Calculated properties

Ti3Pt [Pm-3n], +3% uniaxial strain parallel to [111]
functional: MEAM (force field)
cell volume per atom: 17 Å³/atom
observed: unstrained Ti3Pt (Pm-3n): volume 15.91 Å³/atom (diffraction)

Ba2SrTi3O9 [P-3m1], -1% uniaxial strain parallel to [11-20]
functional: DFT-PBE
cell volume per atom: 13 Å³/atom

tantalum monophosphide [I4_1md]
functional: PET-OMat-S (machine-learned potential)
cell volume per atom: 16 Å³/atom

perovskite potassium trifluoronickelate [Pm-3m], under biaxial strain of +0.8% in the (001) plane
functional: CHGNet 0.3.0+D3(BJ) (machine-learned potential)
cell volume per atom: 13 Å³/atom